First-principles data

1. beta-silver telluride: PET-OMAD-S (machine-learned potential) volume 21.9 A^3/atom; vs experimental value: volume = 22.56 Å³/atom (297 K, diffraction)
2. MnCoAsBr (P3m1, trigonal), at 4 GPa: PBEsol volume 15.3 A^3/atom
3. TaNbS5 (P21/m): PBE volume 30.3 A^3/atom
4. RuCoIr2Si8 (P2/m, monoclinic): LAK volume 14.6 A^3/atom
5. Lu4IrAuAg2 (R-3m), -2.4% uniaxial strain along [0001]: MACE-MPA-0 (machine-learned potential) volume 21.1 A^3/atom
6. ordered InP0.5As0.5 (P-4m2, tetragonal): GFN1-xTB (tight binding) volume 27.2 A^3/atom
7. LuScO3 (lutetium scandate) (P2/m, monoclinic): PBEsol volume 11.7 A^3/atom
8. InGaAl4As6 (P3m1): PET-OMat-S (machine-learned potential) volume 24.5 A^3/atom
9. AlN (aluminum nitride) (F-43m, cubic): r2SCAN volume 10.5 A^3/atom; vs experimental value: AlN (P63mc): volume = 10.43 Å³/atom (diffraction)
10. ordered Sn0.4Si0.1Ge0.5 (Imm2, orthorhombic), +1.5% biaxial strain in the (001) plane: LDA volume 26.3 A^3/atom
11. Te (tellurium) (P4/mmm, tetragonal): PBE volume 33.3 A^3/atom; vs experimental value: Te (P3121): volume = 33.94 Å³/atom (diffraction)
12. K3Ag3Bi2 (P-6m2, hexagonal): r2SCAN volume 31.7 A^3/atom